Calculated properties

Q: What does HSE06+D3 give for C10H12O8 [P-1, triclinic] (pressure: 4 GPa)?
A: The lattice constant a is 4.618 Å, the lattice constant b is 6.776 Å, the lattice constant c is 8.230 Å, the density is 1.784 g/cm³, the mean distance to the nearest neighbour is 1.163 Å and the shortest distance from C to its first shell of neighbours is 1.080 Å.

Q: What does r²SCAN give for MnNi5Ga4 [P4/mmm, tetragonal] (pressure: 5 GPa)?
A: The lattice constant a is 2.879 Å, the lattice constant c is 14.12 Å, the density is 8.905 g/cm³, the mean distance to the nearest neighbour is 2.469 Å, the shortest distance from Ni to its first shell of neighbours is 2.455 Å and the longest distance from Ni to its first shell of neighbours is 2.910 Å.

Q: What does GGA-PBEsol give for V4CrCo3 [P4/mmm, tetragonal] ((001)-plane biaxial strain: +2%)?
A: The lattice constant a is 2.924 Å, the lattice constant c is 11.12 Å, the density is 7.560 g/cm³, the mean distance to the nearest neighbour is 2.482 Å, the shortest distance from V to its first shell of neighbours is 2.479 Å and the longest distance from V to its first shell of neighbours is 2.924 Å.

Q: What does GGA-PBEsol give for Mn5Ga2Al [I4/mmm, tetragonal] (remark: not the ground state)?
A: The lattice constant a is 3.771 Å, the lattice constant c is 13.71 Å, the density is 7.514 g/cm³ and the mean distance to the nearest neighbour is 2.530 Å.

Task: estimate the r²SCAN result for Hf2SnO [Fdd2, orthorhombic].
Answer: lattice constant a 5.722 Å, lattice constant b 9.625 Å, lattice constant c 10.57 Å, density 11.22 g/cm³, mean distance to the nearest neighbour 2.337 Å and shortest distance from Sn to its first shell of neighbours 3.081 Å

Q: What does r²SCAN give for Rb2WClI2Br3 [Fmm2] (+0.5% uniaxial strain along [100])?
A: The lattice constant a is 10.96 Å, the lattice constant b is 11.05 Å, the lattice constant c is 10.42 Å, the density is 4.648 g/cm³, the mean distance to the nearest neighbour is 2.818 Å and the shortest distance from Rb to its first shell of neighbours is 3.776 Å.

Q: What does HSE give for Ca2V3O8 [C2/m]?
A: The lattice constant a is 11.15 Å, the lattice constant b is 6.170 Å, the lattice constant c is 4.859 Å, the density is 3.849 g/cm³, the mean distance to the nearest neighbour is 1.909 Å and the β of the conventional cell is 111.3 °.

Task: estimate the HSE result for NaCdI3 [R-3, rhombohedral] ((0001)-plane biaxial strain: +2%).
Answer: lattice constant a 7.868 Å, lattice constant c 21.24 Å, density 4.516 g/cm³, mean distance to the nearest neighbour 3.043 Å, shortest distance from Cd to its first shell of neighbours 3.006 Å and longest distance from Cd to its first shell of neighbours 3.058 Å

Task: estimate the r²SCAN result for BaMoV2O8 [P-3m1, trigonal].
Answer: lattice constant a 5.560 Å, lattice constant c 7.158 Å, density 4.013 g/cm³ and mean distance to the nearest neighbour 1.824 Å

Q: What does r²SCAN give for Pt2PdNi3 [P3m1, trigonal]?
A: The lattice constant a is 2.691 Å, the lattice constant c is 12.71 Å, the density is 14.01 g/cm³ and the mean distance to the nearest neighbour is 2.544 Å.

Task: estimate the HSE result for huntite-type YAl3B4O12 (pressure: 8 GPa).
Answer: lattice constant a 9.198 Å, lattice constant c 7.077 Å, density 3.892 g/cm³, mean distance to the nearest neighbour 1.480 Å, shortest distance from B to its first shell of neighbours 1.358 Å and longest distance from B to its first shell of neighbours 1.371 Å
Experiment gives YAl3B4O12 (R32) at ambient pressure a density of 3.7 g/cm³. Experiment gives YAl3B4O12 (huntite-type trigonal, R32) at ambient pressure a = 9.285, c = 7.23 Å (300 K, hexagonal setting, powder X-ray diffraction).

Task: estimate the GGA-PBEsol result for BiSbSTe2 [Imm2, orthorhombic].
Answer: lattice constant a 4.140 Å, lattice constant b 6.162 Å, lattice constant c 22.58 Å, density 7.128 g/cm³ and mean distance to the nearest neighbour 2.927 Å